Calculated properties

- InCu3O2 [R-3m], (0001) surface, 9.8 Å film: DFT-PBE ionization potential (IP) 4.52 eV
- monoclinic Cd2Zn2S3Se [Pm, #6]: DFT (LDA) calculated largest energy gap near the Fermi level 0.981 eV, calculated electronic gap between occupied and empty levels 0.981 eV
- Na2NiTiO4 [P2/m], neutral Ni-on-Na antisite (site 2 of 2), 32-atom cell: vdW-DF-C09 total spin magnetic moment of the cell 9 μ_B
- CdZnSeTe [R3m], (11-20) surface, 6.6 Å film: DFT-PBE surface energy γ 0.27 J m⁻²
- β-NaS, phosphorus at the sulfur position, site fraction 1/16: DFT-PBE a-axis length 4.528 Å, c-axis length 10.33 Å, average distance from the impurity site to its closest neighbour 2.159 Å, volumetric strain based on volume per atom 0.640 %
- MoN, (11-20)-oriented slab, t ≈ 9 Å, outermost Mo atoms replaced with W: hybrid DFT (HSE06) calculated E_g 0.00 eV
- orthorhombic Ta3N5(001) surface [Cmcm, #63], 5.2 Å thick: DFT-PBE ionization potential (IP) 5.26 eV; vs expt.: Ta3N5 (orthorhombic, Cmcm): ionisation energy = 6.2 eV (nanostructure, UPS)
- rhombohedral KScSTe(11-20) surface [R3m, #160], 6.1 Å thick: DFT-PBEsol (remark: doubtful: it includes the strain energy of another functional's geometry) surface energy γ 0.54 J m⁻²
- MgZn3Te4 [I-42m]: DFT-PBEsol calculated largest energy gap near the Fermi level 1.412 eV, calculated electronic gap between occupied and empty levels 1.412 eV; vs expt.: MgZn3Te4 (alloy, F-43m): band gap = 2.4 eV (UV-vis-NIR transmittance)
- ZnO(10-10) surface, 14.2 Å thick: DFT (LDA) calculated lowest direct bandgap 0.805 eV; vs expt.: bulk ZnO (wurtzite, P63mc): band gap = 3.2 eV
- trigonal Al2NP [P3m1, #156], silicon at the aluminum position (4-fold site), biaxially strained by -2% in the ordered crystal's own (0001) plane, 1 out of 18: DFT-PBEsol calculated electronic gap between occupied and empty levels 0.000 eV
- cubic Ru2FeSn(110) surface [Fm-3m, #225], 8.7 Å thick: DFT (LDA) net magnetic moment μ 0.84 Bohr magnetons per atom